CoFe$_4$ (space group I4/m) was studied in revTPSS (remark: doubtful: it includes the strain energy of another functional's geometry), where its enthalpy of formation equals -0.04 eV atom⁻¹.
calcite-type AlBO$_3$ was studied in MACE-MPA-0 (machine-learned potential), where its enthalpy of formation equals -2.87 eV atom⁻¹.
A nanosheet of In$_2$SeS (parallel-stacked bilayer, Se on top of S) was studied in PET-OMat-S+D3(BJ) (machine-learned potential), where its interlayer binding energy of the bilayer equals 0.183 J/m^2.
Within DFT (PBEsol), Zn$_2$Co$_2$Ru$_2$SiGe (space group P$\bar{4}$m2) (2/2 SL) is found to have a calculated E$_{gap}$ of 0.00 eV.
Within PET-MAD-S 1.6 (machine-learned potential), Mo6AlIr (space group P-4m2) (2 + 2 superlattice) is found to have a bulk modulus B$_0$ of 197 GPa.
Within PBE+D3(BJ), a nanosheet of ZrS$_2$ (bilayer, one layer rotated by 180°, S over deeper-lying S) is found to have an electron affinity χ of 5.32 eV.
Within r2SCAN meta-GGA, SnZn$_2$Ru$_4$Ge (space group P4/mmm) (1/1 SL) is found to have a density of states N(E) averaged over approximately E$_F$ ± 0.4 eV of 0.875 states/eV per atom.
Within MACE-MPA-0+D3(BJ) (machine-learned potential), In2Al2AsSb3 (space group Pmm2) is found to have an atomic volume of 30.0 A^3/atom.
Within DFT (PBEsol), MgLi (space group P$\bar{6}$m2) (3/3 SL) is found to have a crystallographic density D$_x$ of 1.213 g/cm³, a cell parameter a of 3.134 Å, a c lattice constant of 15.08 Å and an average distance between Mg and its 12 nearest neighbours of 3.131 Å.
Within PBE+D3(BJ), a sheet of InGaS2 (two layers, parallel, S over a hollow) is found to have an interlayer binding energy of the bilayer of 0.288 J/m^2.
C15 HfZn2 (space group Fd-3m) was studied in DFT (PBEsol), where its atomic volume equals 15.8 A^3/atom. Measurements on it find a volume of 16.34 Å³/atom (diffraction).
Within DFT (PBE), monoclinic In$_{2}$AlGaP$_{4}$ (space group Pc) (superlattice, 2/2 stacking) is found to have an average distance between Ga and its 4 nearest neighbours of 2.436 Å and an average distance between Al and its 4 nearest neighbours of 2.425 Å.